Computed values

compound	space group	system	functional	remark	result	experiment
InBSb$_2$	R3m	under an applied pressure of 3 GPa	GGA-PBEsol	-	mean density of states in a window of roughly ±0.2 eV centred on E$_F$ 0.277 states/eV per atom; mean magnitude of the group velocity on the Fermi surface 5.570 10⁵ m/s	-
Pt$_2$Si (diplatinum silicide)	P6$_3$/mmc	under an applied pressure of 20 GPa	r²SCAN	doubtful	cell parameter a 4.049 Å; c-axis length 5.765 Å; mean nearest-neighbour distance 2.474 Å	-
ScInO$_3$	R32	-	SevenNet-0 (machine-learned potential)	without LO-TO splitting	maximum zone-center phonon frequency (no LO-TO splitting) 586 cm⁻¹	-
Y$_2$O$_3$ (yttrium oxide)	Pbcn	-	LAK	-	calculated energy band gap 4.98 eV	Y2O3 (Ia-3): optical gap 5.61 eV (polycrystal, Tauc analysis of the UV absorption edge)
PbGe$_7$	Amm2	-	r²SCAN	-	volume per atom 25.1 Å^3/atom	-
B1 zirconium nitride	-	-	r²SCAN	-	total density of states (TDOS) at E$_F$ 0.333 states/eV per atom; mean magnitude of the group velocity on the Fermi surface 10.31 10⁵ m/s; Hill-averaged shear modulus G$_H$ 161.5 GPa; isotropic Young's modulus in the Voigt–Reuss–Hill (VRH) scheme 402.4 GPa; elastic stiffness constant C$_{11}$ 559.8 GPa; elastic stiffness constant C$_{12}$ 116.2 GPa	shear modulus 153 GPa (rock salt, average shear modulus), Young's modulus 510 GPa (fcc), C11 471 GPa (rock salt), C12 88 GPa (rock salt)
CsNaNb$_2$O$_6$	P4/mmm	-	r²SCAN	-	calculated energy band gap 1.82 eV	-
ZnSiN2	R3m	-	GGA-PBEsol	-	m$_e$* 0.22 m_0	-
MgZnGe$_2$O$_6$	R3	under an applied pressure of 6 GPa	PBE0@PBE	-	calculated lowest direct band-gap energy E$_{dir}$ 6.045 eV	-
Zn (zinc)	P6/mmm	-	GGA-PBEsol	-	volumetric mass density 7.443 g/cm^3; mean nearest-neighbour distance 2.565 Å; cell parameter a 4.321 Å; c-axis length 2.707 Å; mean first-shell distance at the Zn site 2.759 Å	Zn (P63/mmc): density 7.144 g/cm³ (polycrystal, 296 K, pure, soft, cast)
CaCuP	P63/mmc	+0.75% biaxial strain in the (0001) plane	r²SCAN	-	out-of-plane strain ε$_⊥$ for the (0001) orientation -0.546 %	-
GaAs (gallium arsenide)	-	biaxially strained by -2% in the (110) plane	GW (G0W0@PBE)	-	calculated lowest direct band-gap energy E$_{dir}$ 1.106 eV	unstrained GaAs (F-43m): band gap 1.42 eV (298 K, direct)